First-principles data

intermetallic TaTiW₅Mo (No. 160) was studied in PET-OMat-S (machine-learned potential) (remark: without LO-TO splitting), where its highest Γ-point phonon frequency equals 273 1/cm. ordered Hf₀.₅Zr₀.₅SnO₄ (No. 47) was studied in MACE-MPA-0 (machine-learned potential) (remark: without LO-TO splitting), where its highest Γ-point phonon frequency equals 740 1/cm. Sr2ZrPbO6 (Pmm2) was studied in MACE-MPA-0 (machine-learned potential) (remark: without LO-TO splitting), where its highest Γ-point phonon frequency equals 678 1/cm. CrN (P63/mmc) was studied in PET-OMat-S (machine-learned potential) (remark: without LO-TO splitting), where its highest Γ-point phonon frequency equals 646 1/cm. In the lab, CrN (Fm-3m) shows a highest zone-centre phonon of 403 cm⁻¹ (film, 300 K, far-infrared ellipsometry). CdO (cadmium oxide) (No. 216) was studied in DFT-PBE (remark: without LO-TO splitting), where its highest Γ-point phonon frequency equals 312 1/cm. Measurements on CdO (rocksalt, Fm-3m) find a highest zone-centre phonon of 262 cm⁻¹ (infrared measurements). intermetallic Fe₅Co₂PdNi₂ (No. 123) was studied in PET-OMat-S (machine-learned potential) (remark: without LO-TO splitting), where its highest Γ-point phonon frequency equals 249 1/cm. ordered Hf₀.₅Zr₀.₅O₂ (No. 115) was studied in DFT-PBE (remark: without LO-TO splitting), where its highest Γ-point phonon frequency equals 637 1/cm. Within DFT-PBEsol, KLaTi₂O₆ (potassium lanthanum titanium oxide) (No. 225) (remark: without LO-TO splitting) is found to have a highest Γ-point phonon frequency of 836 1/cm. Within PBE+D3(BJ), ordered InAs₀.₇₅P₀.₂₅ (No. 215) (remark: doubtful; without LO-TO splitting) is found to have a highest Γ-point phonon frequency of 292 1/cm. B3 ZnO (under biaxial strain of +3% in the (111) plane) was studied in BLYP (remark: without LO-TO splitting), where its highest Γ-point phonon frequency equals 336 1/cm. In experiments on unstrained ZnO (P63mc), the highest zone-centre phonon is 551.7 cm⁻¹ (single crystal, 10 K, inelastic neutron scattering). Within DFT-PBEsol, Li₉P₂N (No. 166) (under biaxial strain of -1.5% in the (101̄0) plane) (remark: without LO-TO splitting) is found to have a highest Γ-point phonon frequency of 704 1/cm. Within EAM (force field), intermetallic FeCoAgPb (No. 216) (remark: without LO-TO splitting) is found to have a highest Γ-point phonon frequency of 164 1/cm. InSbNAs (No. 156) was studied in DFT-PBE (remark: without LO-TO splitting), where its highest Γ-point phonon frequency equals 430 1/cm. Within DFT-PBEsol, ZB GaAs (+1% [111] uniaxial strain) (remark: without LO-TO splitting) is found to have a highest Γ-point phonon frequency of 262 1/cm. Measurements on unstrained GaAs (F-43m) find a highest zone-centre phonon of 268.2 cm⁻¹ (far-infrared ellipsometry). A sheet of InS (on the lattice of InSe) was studied in DFT-PBEsol (remark: without LO-TO splitting), where its highest Γ-point phonon frequency equals 266 1/cm. Within AM05, WO3 (Pm-3m) (+1% biaxial strain in the (001) plane) (remark: without LO-TO splitting) is found to have a highest Γ-point phonon frequency of 570 1/cm. Within rigid-ion Morse (force field), ordered Mg₀.₅Zn₀.₅SiO₃ (No. 8) (remark: without LO-TO splitting) is found to have a highest Γ-point phonon frequency of 961 1/cm. SrZrN2 (R-3m) (-2.4% biaxial strain in the (0001) plane, other dimensions held) was studied in PET-MAD-S 1.6 (machine-learned potential) (remark: without LO-TO splitting), where its highest Γ-point phonon frequency equals 635 1/cm. intermetallic AuIn (No. 123) (+3% [001] uniaxial strain) was studied in DFT-PBEsol (remark: without LO-TO splitting), where its highest Γ-point phonon frequency equals 94 1/cm. Within PET-OMat-S (machine-learned potential), ErVO3 (Pm-3m) (remark: without LO-TO splitting) is found to have a highest Γ-point phonon frequency of 756 1/cm. intermetallic NiTi₂ (No. 225) was studied in EAM (force field) (remark: without LO-TO splitting), where its highest Γ-point phonon frequency equals 246 1/cm. chalcopyrite CuGaSe₂ (No. 122) (at 6 GPa) was studied in DFT-PBE (remark: without LO-TO splitting), where its highest Γ-point phonon frequency equals 267 1/cm. When CuGaSe2 (I-42d) at ambient pressure is measured, the highest zone-centre phonon is 257 cm⁻¹ (polarised infrared reflectivity). Within DFT-PBE, ZrSn₃S₈ (zirconium tin sulfide) (No. 166) (remark: without LO-TO splitting) is found to have a highest Γ-point phonon frequency of 316 1/cm. zinc-blende ZnS (F-43m) (-1.6% uniaxial strain along [001]) was studied in PET-OMAD-S (machine-learned potential) (remark: without LO-TO splitting), where its highest Γ-point phonon frequency equals 281 1/cm. Experimentally, unstrained ZnS (F-43m) has a highest zone-centre phonon of 277 cm⁻¹ (Raman scattering at room temperature).